formula  symmetry  system  method  remark  result  experiment
YTe2  C2/m  -  PET-MAD-S 1.6 (machine-learned potential)  -  volume per atom 31.1 Å^3/atom  -
La₄In₂O(100) slab  I4/mmm  4.9 Å slab  HSE  doubtful: it includes the strain energy of another functional's geometry  specific surface energy 0.81 J/m²  -
TaMoS₃Te  P2/m  two-dimensional (2D) nanosheet, 1L  PET-MAD-S 1.6 (machine-learned potential)  doubtful: it includes the strain energy of another functional's geometry  formation energy from the elements -0.90 eV atom⁻¹  -
MgZr₂  C2/m  Na_Zr center, substitution level 1/24  BEEF-vdW  -  density of states within about 0.4 eV of the Fermi energy 0.897 states/eV per atom  -
Cs₂TaBr₆  Fm3̄m  neutral Va_Cs center, 36-atom supercell, elemental reference states  MACE-MPA-0 (machine-learned potential)  -  defect formation enthalpy ΔH_f 2.19 eV  -
monoclinic strontium metaniobate  -  Se_O center (site 5 of 6), substitution level 1/24  RS-DDH  -  theoretical max. energy gap near E_F 3.060 eV; theoretical E_gap (HOMO-LUMO) 3.060 eV  undoped SrNb2O6 (P21/c): band gap 4.18 eV (powder, UV-vis diffuse reflectance absorption edge)
LaPdGa  P6̄m2  Hg_Ga center, substitution level 1/12  optB88-vdW  -  density of states within about 0.4 eV of the Fermi energy 0.747 states/eV per atom  -
TaFe4Zn  F-43m  neutral N interstitial, 24-atom cell  LDA  -  density of states within about 0.4 eV of the Fermi energy 0.891 states/eV per atom; spin polarization around the Fermi energy -10.96 %; net spin magnetic moment per cell 21.56 μB; highest spin moment of any atom 1.579 μB  -
TaPtCu₄  F4̄3m  Pd_Cu center, substitution level 1/16  SOGGA  -  density of states within about 0.4 eV of the Fermi energy 0.456 states/eV per atom  -
Cd₂OS  Cm  neutral Va_S center (site 1 of 2), 32-atom supercell, elemental reference states  r2SCAN+D3(BJ)-ATM  -  defect formation enthalpy ΔH_f 2.60 eV  -
Ti₄CoZn₃  P4/mmm  neutral Va_Co center, 32-atom supercell, elemental reference states  r²SCAN  doubtful: a missing or small moment may come from starting with too little spin, or none  defect formation enthalpy ΔH_f 1.37 eV  -
In2Po5  -  Zn substituting for In in a sheet, 1 in 10  BEEF-vdW  -  workfunction 4.98 eV  -